Simulation summary

Within LDA, the (110) surface plane of AgCu (space group P4/nmm) (t_film = 4.0 Å) (remark: doubtful: the k-mesh, or the interpolation on it, may be too coarse) is found to have a work function of 5.02 eV.
ZnCdV₂O₇ (space group C2) was studied in GGA-PBEsol, where its density equals 4.566 g/cm³, its mean distance to the nearest neighbour equals 1.786 Å, its lattice constant a equals 6.769 Å, its lattice constant b equals 8.719 Å, its lattice constant c equals 4.953 Å and its β of the conventional cell equals 103.0 °.
tetragonal SrTiO₃ was studied in GGA-PBE, where its density equals 4.984 g/cm³, its mean distance to the nearest neighbour equals 2.114 Å, its lattice constant a equals 5.564 Å, its lattice constant c equals 7.900 Å and its mean distance from Ti to its 6 nearest neighbours equals 1.974 Å. Experiment gives it a = 5.511, c = 7.796 Å (diffraction). Experiment gives SrTiO3 (cubic, Pm-3m) a density of 5.11 g/cm³.
The (11-20) surface plane of GeSiCSn (space group R3m) (t_film = 5.6 Å) was studied in GGA-PBEsol, where its mean distance to the nearest neighbour equals 2.049 Å, its distance between the film's outermost nuclei equals 4.715 Å and its shortest distance between two atoms equals 1.776 Å.
Within LDA, a sheet of SnTe (space group R-3m) (2L) is found to have an ionization potential of 4.34 eV.
The (100) surface of HfIrSi2 (space group Pmn21) (8.1 Å film) was studied in revPBE (remark: doubtful: it includes the strain energy of another functional's geometry), where its surface energy equals 1.33 J/m².
The (110) surface plane of 3C-SiC (hydrogen-terminated film, 6.2 Å thick) was studied in GGA-PBE, where its ionization potential equals 5.16 eV.
D011 NiAl₃ was studied in GGA-PBE, where its lattice constant a equals 6.595 Å, its lattice constant b equals 7.410 Å and its lattice constant c equals 4.822 Å. Experiment gives it a = 6.61 Å (ε, oP16, on the paper's own axes).
A neutral missing Ga atom in CuAu-I-type GaSb₀.₅As₀.₅ (32 atoms/cell) was studied in GGA-PBE, where its theoretical gap between filled and empty levels equals 0.000 eV.
A neutral Sb-on-Zn antisite in ordered Mg₀.₅Zn₀.₅GeSb₂ (space group I-4) (32 atoms/cell) was studied in GGA-PBEsol, where its mean outward shift of the defect site's first shell of neighbours equals 0.260 Å and its largest shift of a host atom equals 0.272 Å.
ordered K₀.₅Na₀.₅HS (space group Pm) was studied in r²SCAN, where its mean electron effective mass equals 0.39 electron masses.
The (11-20) surface plane of ScGa₃C₃ (space group P-6m2) (t_film = 8.6 Å) was studied in r2SCAN+D3(BJ), where its electron affinity equals 3.45 eV.
The (001) surface of Na3HF2 (space group C2/m) (12.7 Å film) was studied in HSE06@PBE, where its electron affinity equals 0.73 eV.
The (010) surface plane of ZrNb₂ (space group Fmmm) (t_film = 19.7 Å) was studied in GGA-PBE, where its density of states at the Fermi level equals 1.558 states/eV per atom.
Within r²SCAN, a neutral missing Hg atom in FePt₂Hg (space group P4/mmm) (pure-element reservoirs, 32-atom supercell) (remark: doubtful: it includes the strain energy of another functional's geometry) is found to have a formation energy of 0.05 eV.
The (110) surface plane of Nb₃NiZn (space group I4mm) (t_film = 4.7 Å) was studied in GGA-PBE, where its surface energy equals 1.80 J/m².
Within LDA+U, a sheet of brucite-type H₂MnO₂ (layer count 1) (remark: not the ground state) is found to have a cleavage energy of 0.93 J/m².
The (11-20) surface plane of B₂AsSb (space group R3m) (t_film = 5.3 Å) was studied in PET-MAD-S 1.6 (machine-learned potential), where its surface energy equals 1.30 J/m².
Within HSE06@PBE, the (0001) surface plane of rhombohedral In₂O₃ (t_film = 4.8 Å) is found to have an ionization potential of 6.78 eV. Experiment gives In2O3 (Ia-3) an ionisation energy of 8.15 eV.
Within revTPSS, a neutral N vacancy (next to 3 Si) in HfSi5N8 (space group I-4) (28-atom cell, from the pure elements) (remark: doubtful: it includes the strain energy of another functional's geometry) is found to have a formation energy of 4.74 eV.
ordered Mg₂Sn₀.₅Si₀.₅O₄ (space group F-43m) was studied in GGA-PBEsol (remark: doubtful), where its hole mass (harmonic mean over directions) equals 3.402 m_e.
Within PET-MAD-S 1.6 (machine-learned potential), TiNbGe₄ (space group F222) is found to have a volume of 15.9 Å³ per atom.
A sheet of Cd₂HgCl₆ (space group C2/m) (layer count 1) was studied in LDA, where its cleavage energy equals 0.15 J/m².
The (100) surface plane of ordered Sn₀.₂₅Si₀.₇₅ (space group P2/m) (hydrogen-terminated film, 5.7 Å thick) was studied in r²SCAN, where its distance between the film's outermost nuclei other than H equals 4.883 Å and its shortest distance between two atoms other than H equals 2.302 Å.